DFT results

Calculations on Pd2Ca6Ge in P-62m, No. 189 with r²SCAN yield an electronic density of states near the Fermi level (within about 0.2 eV) of 0.594 states/eV per atom. Calculations on the neutral scandium vacancy in Al5Mn2Sc in I4/mmm, No. 139 (32-atom cell, from the pure elements) with PET-OMat-S (machine-learned potential) yield an energy of formation of 2.28 eV. Calculations on a platinum atom occupying a ruthenium lattice site (site 1 of 2) in Al6CoRh2Ru3 in C2/m, No. 12 (1 in 6) with AM05 (remark: doubtful: it includes the strain energy of another functional's geometry) yield an energy of substitution of -1.18 eV. With HSE06, we obtain for a neutral Sn-on-Pt antisite in ScPtNiSn in F-43m (32-atom cell, from the pure elements) (remark: doubtful: it includes the strain energy of another functional's geometry) an energy of formation of 3.06 eV. In the lab, Nb4N5 (I4/m) shows a volume of 11.28 Å³/atom (diffraction). With PBEsol, we obtain for Nb4N5 in I4/m, No. 87 a cell volume per atom of 11.0 Å3/atom. With r²SCAN, we obtain for Cs2SnHgBr6 in Fm-3m (remark: doubtful: the k-mesh, or the interpolation on it, may be too coarse) a lattice constant a of 11.37 Å. With PBEsol, we obtain for a manganese atom occupying a chromium lattice site in β-Cr2N in P-31m, No. 162 (1 in 18) an electronic density of states near the Fermi level (within about 0.4 eV) of 1.056 states/eV per atom, a spin polarization near the Fermi level of -0.22 %, a total magnetic moment per cell of 0.826 μB and a largest atomic spin magnetic moment of 1.222 μB. With PET-MAD-S 1.6 (machine-learned potential), we obtain for AlGa2Sr in Pnma, No. 62 an E_f of -0.49 eV/atom.